First-principles data

Q: What does BEEF-vdW give for CsCl-type TlI?
A: The heat of formation is -0.70 eV/atom.
Measurements on TlI (Cmcm) find a formation enthalpy of -123.8 kJ/mol (298 K).

Q: What does revPBE give for Ti5Si3 [P63/mcm]?
A: The effective isotropic shear modulus μ is 91.7 GPa, the E (polycrystalline average) is 224 GPa, the Poisson coefficient ν in the isotropic approximation is 0.222, the elastic modulus C11 is 272 GPa, the elastic modulus C12 is 106 GPa and the elastic modulus C13 is 50.6 GPa.
In the lab, it shows a shear modulus of 96 GPa (single crystal, Hill average of elastic constants measured by resonance), a Young's modulus of 234 GPa (single crystal, Hill average of elastic constants measured by resonance), a Poisson's ratio of 0.22 (hexagonal D88 (Mn5Si3 type), single crystal, derived from measured single-crystal elastic constants), a C11 of 285 GPa (hexagonal Ti5Si3, 298 K), a C12 of 106 GPa (single crystal, rectangular parallelepiped resonance) and a C13 of 53 GPa.

Task: estimate the HSE06 with spin-orbit coupling result for gahnite (ZnAl2O4) (on the r2SCAN structure).
Answer: theoretical electronic band gap 5.99 eV

Task: estimate the rVV10 result for honeycomb Na2IrO3.
Answer: V/N 11.7 A^3/atom

Q: What does HSE06+D3 give for sulvanite-type Cu3NbS4?
A: The heat of formation is -0.62 eV/atom.

Q: What does r2SCAN+rVV10 give for L12 CoPt3?
A: The Co spin magnetic moment ms is 2.28 μ_B and the Pt spin magnetic moment ms is 0.30 μ_B.
Experiment gives it an ordered moment of 1.64 μB (Cu3Au type, for Co, atomically ordered) and an ordered moment of 0.26 μB (L1_2 ordered, for Pt, bulk, chemically ordered, polarized neutron scattering).

Task: estimate the SCAN result for scheelite LiYF4.
Answer: longitudinal wave velocity vl 5.78 km s⁻¹, shear-wave speed 2.93 km s⁻¹ and Debye temperature (ΘD) 425 K

Q: What does optB86b-vdW give for orthorhombic PdS2 [Pbca]?
A: The V/N is 19.1 A^3/atom.
As measured, PdS2 (Pbca) has a volume of 18.99 Å³/atom (diffraction).

Q: What does BLYP give for Ba2TiGe2O8 [Cmm2]?
A: The V/N is 17.0 A^3/atom.
In experiments on Ba2TiGe2O8 (Cmm2), the volume is 15.61 Å³/atom (diffraction).

Task: estimate the rev-vdW-DF2 result for ICl [P21/c].
Answer: V/N 33.4 A^3/atom
In the lab, it shows a volume of 35.72 Å³/atom (diffraction).

Q: What does PBE+D3 give for L12 Fe3Pt [Pm-3m]?
A: The Fe spin magnetic moment ms is 2.67 μ_B and the Pt spin magnetic moment ms is 0.39 μ_B.
Experimentally, Fe3Pt (Pm-3m) has an ordered moment of 2.7 μB (Cu3Au type, for Fe, 4.2 K, atomically ordered) and an ordered moment of 0.5 μB (Cu3Au type, for Pt, 4.2 K, atomically ordered).

Q: What does revPBE+D3 give for VCl3 [R-3]?
A: The V/N is 21.5 A^3/atom.
Experimentally, it has a volume of 22.62 Å³/atom (diffraction).